First-principles data

Na2Rb (space group P-3m1, No. 164) by TPSS (remark: doubtful: it includes the strain energy of another functional's geometry) -> ΔHf 0.06 eV/atom
alpha-GeTe, (0001) biaxial strain, ε∥ = +1.6%, ε⊥ = 0 by PBEsol -> theoretical bandgap 0.53 eV; vs experiment: unstrained GeTe (distorted rock salt, R3m): band gap 0.6 eV
wurtzite MgO (space group P63mc, No. 186), at the lattice parameters of ZnO by HSE06 -> theoretical lowest direct bandgap 5.310 eV; vs experiment: unstrained MgO (rock-salt, Fm-3m): band gap 7.8 eV (approximate)
Ga3P2Sb (space group I-4m2, No. 119) by PBEsol -> shear modulus (VRH average) 42.60 GPa, E_Hill 106.4 GPa, elastic tensor component C11 137.4 GPa, elastic tensor component C12 24.63 GPa, elastic tensor component C13 50.19 GPa
cubic GaSb, P = 2 GPa by PBE+D3(BJ) -> volume 27.8 Å³ per atom
AlB2-type HfB2 (space group P6/mmm, No. 191) by PBE (remark: without LO-TO splitting) -> highest phonon wavenumber at q = 0 (without LO–TO splitting) 804 cm⁻¹
Al3ScN4 (space group P3m1, No. 156) by GW (G₀W₀@PBE) -> theoretical lowest direct bandgap 4.462 eV
rock-salt CaTe (space group Fm-3m), +2% biaxial strain in the (001) plane by GW (G₀W₀@PBE) -> theoretical lowest direct bandgap 3.981 eV